- PbSiGe2 (Pmm2), +0.75% biaxial strain in the (001) plane: HSE volume 26.3 Å³/atom
- Ir8Ni3 (C2/m), +0.75% uniaxial strain along [001]: GGA-PBEsol volume 13.2 Å³/atom
- Ag3Zn6Ga2BO12 (I222), +1.5% biaxial strain in the (010) plane: CHGNet 0.3.0 (machine-learned potential) volume 12.4 Å³/atom
- Lu2Cu2SrPbS6 (Amm2): r²SCAN volume 21.0 Å³/atom
- 2H-zinc monoselenide, -1.5% uniaxial strain along [11-20]: r²SCAN volume 22.6 Å³/atom [experiment: unstrained ZnSe (P63mc): volume 22.39 Å³/atom (diffraction)]
- Ir2CoPdSi2 (P3m1), -1% biaxial strain in the (0001) plane: r²SCAN volume 13.1 Å³/atom
- C23H25NO4 (P-1), at 1 GPa: PET-MAD-S 1.6+D3(BJ) (machine-learned potential) volume 8.6 Å³/atom [experiment: C23H25NO4 (P-1) at ambient pressure: volume 9.66 Å³/atom (173 K, diffraction)]
- Ta4AlGa (Cmmm): r²SCAN volume 17.2 Å³/atom
- VIrRhCo (Pmmm): GGA-PBEsol volume 12.5 Å³/atom
- cubic perovskite caesium magnesium fluoride, started as Pm-3m: r2SCAN+D3(BJ)-ATM volume 14.6 Å³/atom
- silver tetrathioarsenate (Ag3AsS4) (Pmn21), at 2 GPa: r²SCAN volume 21.4 Å³/atom [experiment: Ag3AsS4 (Pmn21) at ambient pressure: volume 22.33 Å³/atom (diffraction)]
- YGeNO2 (Imma): TM volume 10.8 Å³/atom